| Crystal | Symmetry | System | measured | Method | Remark | Result |
|---|---|---|---|---|---|---|
| CdCl2 | R-3m | - | band gap = 6.4 eV (single crystal, near-normal-incidence reflectance) | DFT-LDA | - | calculated band gap E$_g$ 3.12 eV |
| BaSrTi2O6 | I4mm | - | - | LAK | doubtful: it includes the strain energy of another functional's geometry | E$_f$ -3.46 eV/atom |
| InGaSeTe | - | 2D form | - | GGA-PBEsol | - | lattice constant a 4.005 Å; vertical height h between the lowest and highest atoms 5.200 Å |
| zinc-blende GaSb | F-43m | (110) surface, 17.3 Å film | electron affinity = 4.06 eV (single crystal, (110) face, photoelectric threshold minus gap) | GGA-PBEsol | - | CBM depth below vacuum 4.09 eV |